Calculated properties

HSE06 run on CuAgSbO3 (Pc), at 2.5 GPa finished: theoretical band gap = 2.4 eV
r2SCAN run on CdMg3Te4 (Pmm2) finished: theoretical band gap = 2.5 eV [expt.: CdMg3Te4 (alloy, F-43m): band gap 2.8 eV (film)]
HSE06+D3(BJ) run on Sb4S3 (R-3m), biaxially strained by -1.5% in the (0001) plane finished: theoretical band gap = 0.0 eV
optB88-vdW run on Zr2GaB (R-3m), biaxially strained by +0.5% in the (11-20) plane finished: theoretical band gap = 0.0 eV
r2SCANh run on Zn5HgTe6 (P1) finished: theoretical band gap = 1.0 eV
r2SCAN run on Fe2Co2Al3Si (P4/mmm) finished: theoretical band gap = 0.0 eV
LDA run on TaNb2WS8 (Imm2), in the unit cell of TaNb2WSe8 finished: theoretical band gap = 0.0 eV
r2SCAN+D3(BJ) run on Hf2ZrSn2Se10 (P-3m1) finished: theoretical band gap = 0.7 eV
HSE06 run on LiLa2FeO6 (R-3), +1.5% uniaxial strain along [0001], other dimensions held (remark: not the ground state) finished: theoretical band gap = 2.7 eV
HSE06 run on BaIrRhO6 (P-31m) finished: theoretical band gap = 0.0 eV
PBEsol run on Mo2AsP (Pmm2) finished: theoretical band gap = 0.0 eV
HSE06 run on TaMoSi2C4 (P3m1), ordered P3m1 structure with 20% unlike-atom pairs finished: theoretical band gap = 0.0 eV
HSE06 run on Cs2KYBr6 (Fm-3m), +1.2% biaxial strain in the (001) plane finished: theoretical band gap = 5.4 eV
SOGGA11 run on C14H22CuN4 (P-1) finished: theoretical band gap = 0.8 eV
HISS run on C6Cl2N2S4 (P21/c), at 4 GPa finished: theoretical band gap = 1.1 eV
WC run on Mg2Ti4CN (P-3m1), -1% uniaxial strain along [0001] finished: theoretical band gap = 0.0 eV
vdW-DF-cx run on Sc4PtNi2Sn (R-3m) finished: theoretical band gap = 0.0 eV
LDA run on triclinic rubrene (C42H28) (P-1) finished: theoretical band gap = 1.3 eV [expt.: band gap 2.9 eV (lower end of the quoted range of measured gaps)]
optB88-vdW run on MnRhP (P-62m) finished: theoretical band gap = 0.0 eV
HSE06 run on In2SiO5 (Pnma), in the unit cell of Y2SiO5 finished: theoretical band gap = 3.2 eV
PBEsol+D3(BJ) run on Bi3SbS2Te4 (R3m), biaxially strained by -3.6% in the (0001) plane finished: theoretical band gap = 0.6 eV
HSE06+D3 run on IF5 (Cmc2_1), at 1 GPa finished: theoretical band gap = 6.4 eV
WC run on AgAuGeO2 (C2/c), in the unit cell of AgAuSnO2 finished: theoretical band gap = 1.3 eV
GAM run on In3Al2P5 (C2/m), biaxially strained by +1.2% in the (001) plane finished: theoretical band gap = 0.0 eV [expt.: In3Al2P5 (alloy, P63mc): band gap 2.23 eV (nanostructure, 300 K, photoluminescence)]